Simulation summary

crystal	symmetry	system	theory	remark	result	lab value
Heusler Co2MnSi	-	-	r²SCAN0	-	spin moment of cobalt 1.72 Bohr magnetons; spin moment of manganese 3.88 Bohr magnetons	ordered moment = 0.75 μB (Heusler, for Co), ordered moment = 3.6 μB (L21, for Mn)
HgTe	F-43m	-	HSE06, corrected for spin-orbit coupling	-	E_form -0.30 eV per atom	formation enthalpy = -7.6 kcal/mol (298 K)
CsCeCdSe3	Cmcm	-	vdW-DF2	-	unit-cell parameter a 4.561 Å; length of lattice vector b 16.251 Å; lattice parameter c 11.833 Å	a = 4.388, b = 15.758, c = 11.424 Å (153 K, diffraction, on the paper's own axes)
rutile MnF2	P42/mnm	-	PBE0	without LO-TO splitting	ω_max(Γ) 472 cm⁻¹	highest zone-centre phonon = 480.5 cm⁻¹ (rutile, antiferromagnetic, 5 K, Raman scattering)
seligmannite PbCuAsS3	-	-	r²SCANh	-	volume 23.1 Å^3/atom	volume = 22.44 Å³/atom (diffraction)
Ni2SiO4	Fd-3m	-	PBE0	-	volume 9.3 Å^3/atom	volume = 9.30 Å³/atom (296 K, diffraction)
BaMn2As2	I4/mmm	-	optB88-vdW	-	spin moment of manganese 3.34 Bohr magnetons	ordered moment = 3.9 μB (ThCr2Si2 type, for Mn)
Ca2Fe2O5	Pnma	-	revPBE+D3	-	C33 193 GPa; C44 58.3 GPa; C66 55.5 GPa	-
RbPb2Cl5	P2_1/c	-	revPBE+D3	-	unit-cell parameter a 9.048 Å; length of lattice vector b 7.988 Å; lattice parameter c 12.596 Å; crystallographic angle β 90.17 °	-
rock-salt BaS	Fm-3m	on the r2SCAN+rVV10 structure	RPA	-	E_form -2.44 eV per atom	formation enthalpy = -460.2 kJ/mol (298.15 K)
ferroelectric NaNO2	-	-	vdW-DF2	-	unit-cell parameter a 3.541 Å; length of lattice vector b 5.475 Å; lattice parameter c 5.586 Å	a = 3.665, b = 5.358, c = 5.67 Å (diffraction, on the paper's own axes)
cotunnite-type SrH2	Pnma	-	RPBE	-	unit-cell parameter a 6.472 Å; length of lattice vector b 3.917 Å; lattice parameter c 7.396 Å	a = 6.382, b = 3.874, c = 7.322 Å (powder X-ray diffraction, on the paper's own axes)
Heusler Ni2HfAl	Fm-3m	-	vdW-DF3-opt2	-	volume 13.8 Å^3/atom	-
rhombohedral Bi2Te3	R-3m	-	PBE+D3	-	C33 46.6 GPa; C44 33.6 GPa; C66 28.1 GPa	C33 = 52 GPa (Brillouin scattering near the c axis), C44 = 25 GPa (Brillouin scattering near the c axis), C66 = 23.35 GPa (single crystal, 300 K, sound velocity)
CsB3O5	P212121	-	HSE06	-	calculated band gap E_g 7.02 eV	optical gap = 7.42 eV (absorption edge)
scheelite-type BaMoO4	I41/a	-	revPBE	-	unit-cell parameter a 5.721 Å; lattice parameter c 13.161 Å	a = 5.585, c = 12.829 Å (powder XRD)
hexagonal Ti5Si3	-	-	AM05	-	magnetic moment 0.00 μB per atom	-
SbSBr	Pnma	-	PBE+D3	-	volume 26.1 Å^3/atom	volume = 26.18 Å³/atom (diffraction)
α-Al2O3	R-3c	on the r2SCAN structure	DD-r²SCANH	-	calculated band gap E_g 10.18 eV	band gap = 8.8 eV (α, 300 K)
Sn2P2Se6	P21/c	-	revPBE	it relaxed far from the starting structure	volume 29.8 Å^3/atom	volume = 25.25 Å³/atom (diffraction)
CsLaP4O12	P2_1	-	r²SCAN0	-	E_form -2.74 eV per atom	-
double perovskite Sr2InNbO6	P2_1/c	-	r²SCAN+D3	-	calculated band gap E_g 4.26 eV	-
calcite-type GaBO3	R-3c	-	optB86b-vdW	-	volume 8.7 Å^3/atom	volume = 8.53 Å³/atom (100 K, diffraction)
NdTe2	P4/nmm	-	HSEsol	-	volume 29.6 Å^3/atom	volume = 29.30 Å³/atom (diffraction)
HfB2O5	P21/c	-	rev-vdW-DF2	-	unit-cell parameter a 4.393 Å; length of lattice vector b 6.928 Å; lattice parameter c 8.995 Å; crystallographic angle β 90.75 °	a = 4.384, b = 6.905, c = 8.973 Å (X-ray diffraction, on the paper's own axes)
TbScO3	Pnma	-	revTPSS	-	unit-cell parameter a 5.737 Å; length of lattice vector b 7.914 Å; lattice parameter c 5.440 Å	a = 5.723 Å (Pbnm b, on the paper's own axes)
KInSe2	C2/c	-	r2SCAN	-	E_form -1.11 eV per atom	-
ZnAs2	P2_1/c	-	rev-vdW-DF2	-	unit-cell parameter a 9.315 Å; length of lattice vector b 7.731 Å; lattice parameter c 8.078 Å; crystallographic angle β 102.53 °	a = 9.287, b = 7.691, c = 8.01 Å (X-ray diffraction, on the paper's own axes)
CrOCl	Pmmn	-	r²SCAN+rVV10	-	isotropic shear modulus 35.7 GPa; tensile modulus (isotropic) 86.7 GPa; aggregate Poisson's ratio 0.213; C11 194 GPa; C12 35.7 GPa; C13 16.4 GPa	-
rhombohedral BiFeO3	-	-	r²SCAN+U	-	E_form -1.53 eV per atom	-
tremolite Ca2Mg5Si8O22(OH)2	-	-	r²SCAN0	-	calculated E_g (direct) 8.15 eV	-
RbCuZrS3	Cmcm	-	revPBE+D3	-	calculated band gap E_g 0.58 eV	band gap = 1.44 eV (diffuse reflectance)